Calculated properties

| compound | symmetry | case | method | remark | theoretical least direct gap [eV] | experiment |
|---|---|---|---|---|---|---|
| Cs3Bi2Br9 | P-3m1 | on the r2SCAN+rVV10 structure | r2SCAN0 | - | 4.02 | band gap = 2.59 eV (undoped) |
| ScF3 (scandium(III) fluoride) | Pm-3m, No. 221 | - | PBE0 | - | 10.09 | - |
| K3B6O10Cl (KBOC) | R3m, No. 160 | - | GGA-PBE | - | 5.38 | - |
| Sb5O7I | P21/c, No. 14 | - | vdW-DF-cx | - | 2.44 | optical gap = 3.3 eV (2MC, single crystal, 298 K, optical absorption edge) |
| P2Se5 (diphosphorus pentaselenide) | P21/c, No. 14 | - | GGA-PBEsol | - | 0.94 | - |
| 1T-zirconium disulphide | - | geometry from r2SCAN plus rVV10 nonlocal correlation | evGW0 | - | 2.77 | - |
| TiOBr (titanium(III) oxybromide) | Pmmn, No. 59 | - | r2SCAN+D3 | - | 0.35 | band gap = 1.65 eV (bulk) |
| wurtzite-derived Zn2PN3 | - | - | optB88-vdW | - | 3.30 | - |
| SrGa2O4 | P21/c | - | r2SCAN0 | - | 6.13 | - |
| NaH3Se2O6 | P21/c | on the r2SCAN structure | HSE06 with spin-orbit coupling | - | 5.96 | optical gap = 4.9 eV (single crystal, 298 K, approximate value, optical absorption edge) |
| tetragonal scheelite bismuth vanadium tetraoxide | - | - | RPBE | - | 2.31 | - |
| rock-salt strontium monotelluride | - | - | vdW-DF2 | - | 2.56 | smallest direct gap = 3.6 eV (optical spectroscopy) |
| FeTe2O5Br | P21/c, No. 14 | - | B3LYP | - | 2.88 | - |
| perovskite rubidium cobalt trifluoride | - | - | HSE06+D3 | - | 5.10 | - |
| CsBi4Te6 (caesium bismuth telluride) | C2/m, No. 12 | - | PBE0 | - | 1.38 | band gap = 0.08 eV (approximate) |
| Sn3CdCs2Se8 | P212121, No. 19 | geometry from r2SCAN plus rVV10 nonlocal correlation | G₀W₀@r2SCAN | - | 2.46 | band gap = 2.16 eV (orthorhombic) |
| Hg3AsS4Br | P63mc, No. 186 | r2SCAN-optimized structure | HSE06 | - | 2.60 | - |
| Fe2B2O5 (iron(II) pyroborate) | P-1, No. 2 | cell and ions relaxed in r2SCAN+U | TASK | - | 0.91 | band gap = 3.6 eV (absorption edge from diffuse reflectance) |
| CdCl2-type manganous chloride | - | - | vdW-DF3-opt2 | - | 1.95 | - |
| K3Cu3Th2S7 | Cmcm | on the r2SCAN structure | CAM-B3LYP | - | 5.15 | optical gap = 2.49 eV (at an unstated temperature, by optical spectroscopy) |
| CsBi3Se5 | Pnma | on the r2SCAN+rVV10 structure | r2SCANh | - | 1.76 | - |
| InCsCl3 | I4/m, No. 87 | geometry from r2SCAN plus rVV10 nonlocal correlation | LC-ωPBE | - | 7.27 | optical gap = 3.0 eV (charge-ordered distorted double perovskite, 300 K, optical absorbance) |
| normal spinel magnesium aluminium oxide | - | r2SCAN-optimized structure | an optimally tuned hybrid | - | 8.99 | - |
| vacancy-ordered double perovskite cesium hexabromostannate(IV) | - | geometry from r2SCAN plus rVV10 nonlocal correlation | r2SCANh | - | 2.32 | - |
| WCeO4Cl | Pc, No. 7 | cell and ions relaxed in r2SCAN+U | HSE06 | - | 2.89 | - |
| diamond cubic Si | Fd-3m | - | HSE06 | - | 3.31 | smallest direct gap = 3.3 eV (298 K) |
| tetragonal platinous sulfide | - | - | vdW-DF-cx | - | 0.47 | band gap = 0.64 eV (thermal gap) |
| lorandite (TlAsS2) | - | geometry from r2SCAN plus rVV10 nonlocal correlation | DD-RSH-CAM with spin-orbit coupling | - | 2.47 | band gap = 1.8 eV (lorandite) |
| NaGe3P3 | Pmc21, No. 26 | - | r2SCANh | - | 2.17 | - |
| RbPSe6 | Pca21, No. 29 | geometry from r2SCAN plus rVV10 nonlocal correlation | G₀W₀@r2SCAN, plus r2SCAN's shift by spin-orbit coupling | - | 2.93 | - |
| SbSeI (antimony selenide iodide) | Pnma, No. 62 | - | B3LYP | it relaxed far from the starting structure | 2.59 | - |
| Dy2O3 | Ia-3 | - | HSE06+D3 | 4f levels left out | 5.62 | band gap = 4.8 eV |